CoPd(001) surface [No. 12], 8.7 Å thick by r2SCAN → net magnetic moment 1.19 μB/atom
VNi3Te8 [C2/m], sheet, 1 layer by r2SCAN+rVV10 → net magnetic moment 0.16 μB/atom
VSnS₄ [No. 10] by LDA → net magnetic moment 0.09 μB/atom
FeCoNi [Imm2] by PBE → net magnetic moment 1.58 μB/atom; vs measured: Fe0.333Co0.333Ni0.333 (alloy, Fm-3m): saturation moment per atom 1.702 μB (5 K, SQUID magnetometry)
NiFe(001) surface [No. 12], 4.3 Å thick by PBEsol → net magnetic moment 1.79 μB/atom
MoSi3C4 [P-43m] by PBE (remark: not the ground state; doubtful) → net magnetic moment 0.21 μB/atom
IrNiCu [No. 156] by WC → net magnetic moment 0.22 μB/atom
γ-Fe by PW91 (remark: not the ground state) → net magnetic moment 1.12 μB/atom; vs measured: Fe (fcc, Fm-3m): saturation moment per atom 2.5 μB (film, metastable fcc, epitaxial, high-spin, lattice constant 3.65 A)
CrNiTe₂(010) surface [No. 44], 11.4 Å thick by PBEsol → net magnetic moment 0.83 μB/atom
Mg₃ZnO₄, (100) thin film, approx. thickness 8 Å, Cu instead of the outermost Mg by PBE → net magnetic moment 0.03 μB/atom
MgAg₃, (111) thin film, approx. thickness 7 Å, Ti instead of the outermost Mg by PBEsol → net magnetic moment 0.31 μB/atom
Li₂MnCoAs₂(001) surface [No. 115], 12.5 Å thick by PBE (remark: doubtful) → net magnetic moment 0.22 μB/atom